Simulation summary

Compound; Symmetry; System; Functional; Remark; Result; measured
GeHfO₄; P6₃mc, #186; P3m1 ordered phase, 100% dissimilar pairs; SevenNet-0 (machine-learned potential); -; energy relative to the P-6m2 order -20.88 meV/atom; -
Ge₂SnSiO₈; P1, #1; biaxially strained by -2.25% in the (001) plane; DFT-PBE; -; calculated smallest direct gap 3.403 eV; -
Na2CrSiO5; Pmmn; -; PBE+U; -; largest spin moment on one atom 2.110 μB; -
CoNi₂Cu₃; Pmmm, #47; -; DFT (LDA); -; "density of states within about 0.2 eV of the Fermi level 0.855 states/eV per atom; spin polarisation near the Fermi level -54.50 %; largest spin moment on one atom 1.659 μB"; -
YScSi2O7; C2; +1% uniaxial strain along [100]; DFT-PBEsol; -; "energy relative to the unstrained cell 0.788 meV/atom; uniaxial stress, positive in tension 2.218 GPa"; -
TiPdZn₂; P4/mmm, #123; biaxially strained by +1.6% in the (100) plane; MACE-MPA-0 (machine-learned potential); -; "energy relative to the unstrained cell 1.208 meV/atom; mean in-plane stress, positive in tension 0.875 GPa"; -
InGa2Al2As5; Cm; -2% uniaxial strain along [010]; DFT-PBE; -; "hole mass (harmonic mean over directions) 0.102 m_e; energy relative to the unstrained cell 3.125 meV/atom; uniaxial stress, positive in tension -1.999 GPa"; -
ordered SnS₁.₅Se₀.₅; Cm, #8; biaxially strained by -0.75% in the (100) plane; PBE+D3(BJ); -; "energy relative to the unstrained cell 1.136 meV/atom; mean in-plane stress, positive in tension -1.055 GPa"; -
IrPdGeSi; Pm, #6; biaxially strained by +2.4% in the (100) plane; DFT-PBE; -; density of states within about 0.2 eV of the Fermi level 0.163 states/eV per atom; -
Mg₂SnTiO₆; P4mm, #99; -; DFT-PBE; -; "density 3.776 g/cm³; mean distance to the nearest neighbour 1.934 Å; lattice constant a 5.298 Å; lattice constant c 4.875 Å; mean distance from the Mg site to its 12 nearest neighbours 2.733 Å"; -
MgCdW₂O₈; P2, #3; uniaxial [001] strain of +1.2%; DFT-PBE; -; volume 12.3 Å³/atom; -
L12 Fe3Pd; Pm-3m; -; DFT-PBEsol; -; net moment 2.09 μB/atom; -
FeSn2; I4/mcm; spins alternating (100) planes; DFT-PBEsol; -; net moment 0.00 μB/atom; -
InGa₂Sb₃; I4̄m2, #119; biaxially strained by +2.4% in the (100) plane; DFT-r2SCAN; without LO-TO splitting; top optical phonon 207 cm-1; -
CuTlSSe; Pmm2, #25; -; DFT-r2SCAN; -; volume 24.0 Å³/atom; -
ordered PbSe₀.₅Te₀.₅; P4mm, #99; uniaxial [001] strain of -0.5%; DFT (LDA); -; "energy relative to the unstrained cell 0.209 meV/atom; uniaxial stress, positive in tension -0.454 GPa"; -
ordered Sn₀.₇₅Ge₀.₂₅Se₂; P2/m, #10; -; rev-vdW-DF2; -; "lattice constant a 6.603 Å; lattice constant b 3.813 Å; lattice constant c 12.11 Å; density 5.776 g/cm³; mean distance to the nearest neighbour 2.689 Å; β of the conventional cell 90.15 °"; -
CrTi₅ZrN₇; I4mm, #107; -; DFT-PBEsol; -; net moment 0.15 μB/atom; -
IrCuAl; Imma; at 12 GPa; DFT-PBE; -; volume 13.7 Å³/atom; -
AlBNAs; Pmm2, #25; -; DFT-PBE; -; volume 12.5 Å³/atom; -
14H-SiC; P3m1; -; DFT-PBEsol; -; volume 10.3 Å³/atom; volume = 10.35 Å³/atom (diffraction)
PdPtTe₂; P3̄m1, #164; uniaxial [11̄00] strain of -1.2%; DFT-PBEsol; -; "density of states within about 0.2 eV of the Fermi level 0.505 states/eV per atom; energy relative to the unstrained cell 0.616 meV/atom; uniaxial stress, positive in tension -0.760 GPa"; -
PtAgCu₄; Pm, #6; biaxially strained by +0.5% in the (001) plane; MACE-MPA-0 (machine-learned potential); -; volume 13.7 Å³/atom; -
GeSiCSn; Cm, #8; pressurized to 10 GPa; PET-MAD-S 1.6 (machine-learned potential); -; volume 16.2 Å³/atom; -